Formula  Space group  System  Functional  Result  lab value
SrTiO3  Amm2  -  r²SCAN  mean atomic volume 12.0 Å³/atom  SrTiO3 (Pm-3m): volume 11.91 Å³/atom (diffraction)
tetragonal Ag$_2$AlBSe$_4$  I-4, no. 82  (100)-oriented surface, 8.6 Å slab  GGA-PBEsol  average nearest-neighbor distance ⟨d$_{NN}$⟩ 2.248 Å; slab thickness between the outermost nuclei 8.117 Å; shortest interatomic contact 2.004 Å  -
TiSn2TaS8  -  neutral S vacancy (next to 2 Sn and 1 Ti) in a sheet, 36-atom cell  DFT-LDA  average DOS within approximately ±0.4 eV of the Fermi level 0.154 states/eV per atom  -
A15 Nb3Si  Pm-3n  Mn substituting for Si, 25% Mn  GGA-PBEsol  average DOS within approximately ±0.4 eV of the Fermi level 0.903 states/eV per atom  -